With r²SCAN, at 300 K with vibrations, we obtain for monoclinic Li4Sr3Ge2N6 in C2/m, no. 12 a r2SCAN volume at 300 K including vibrational effects of 13.14 Å^3/atom. In experiments on Li4Sr3Ge2N6 (C2/m), the volume is 12.94 Å³/atom (diffraction). Calculations on cubic Al3Si in Pm-3m, no. 221 with r²SCAN+rVV10, at 300 K with vibrations yield a r2SCAN volume at 300 K including vibrational effects of 15.64 Å^3/atom. With r²SCAN, at 300 K with vibrations, we obtain for orthorhombic Hf3Ni2Si3 in Cmcm, no. 63 a r2SCAN volume at 300 K including vibrational effects of 15.19 Å^3/atom. Measurements on Hf3Ni2Si3 (Cmcm) find a volume of 15.35 Å³/atom (diffraction). Calculations on cubic Ti2MoCu in Fm-3m, no. 225 with r²SCAN, at 300 K with vibrations yield a r2SCAN volume at 300 K including vibrational effects of 15.00 Å^3/atom. With r²SCAN, at 300 K with vibrations, we obtain for cubic ordered Sr0.25Ca0.75O in Pm-3m, no. 221 a r2SCAN volume at 300 K including vibrational effects of 14.94 Å^3/atom. With r²SCAN, at 300 K with vibrations, we obtain for cubic Y3Ni4Ga4 in I-43m, no. 217 a r2SCAN volume at 300 K including vibrational effects of 17.66 Å^3/atom. Calculations on cubic Nb3Au in Pm-3n, no. 223 with r²SCAN, at 300 K with vibrations yield a r2SCAN volume at 300 K including vibrational effects of 17.90 Å^3/atom. Measurements on it find a volume of 17.73 Å³/atom (diffraction). Calculations on tetragonal WNi6Al in P4/mmm, no. 123 with r²SCAN, at 300 K with vibrations yield a r2SCAN volume at 300 K including vibrational effects of 11.41 Å^3/atom. Calculations on cubic ZrNbFe4 in F-43m, no. 216 with r²SCAN, at 300 K with vibrations yield a r2SCAN volume at 300 K including vibrational effects of 14.41 Å^3/atom. With r²SCAN, at 300 K with vibrations, we obtain for tetragonal Rh4Zn3Ge in P4/mmm, no. 123 a r2SCAN volume at 300 K including vibrational effects of 13.46 Å^3/atom. With r²SCAN, at 300 K with vibrations, we obtain for orthorhombic LaGaOSe2 in Pca21, no. 29 a r2SCAN volume at 300 K including vibrational effects of 22.29 Å^3/atom. With r²SCAN, at 300 K with vibrations, we obtain for tetragonal PtZn3 in I4/mmm, no. 139 a r2SCAN volume at 300 K including vibrational effects of 14.14 Å^3/atom. With r²SCAN, at 300 K with vibrations, we obtain for Ta5N6 in P63/mcm a r2SCAN volume at 300 K including vibrational effects of 11.12 Å^3/atom. As measured, it has a volume of 10.92 Å³/atom (diffraction). Calculations on rhombohedral ScTi3N4 in R-3m, no. 166 with r²SCAN, at 300 K with vibrations yield a r2SCAN volume at 300 K including vibrational effects of 9.99 Å^3/atom.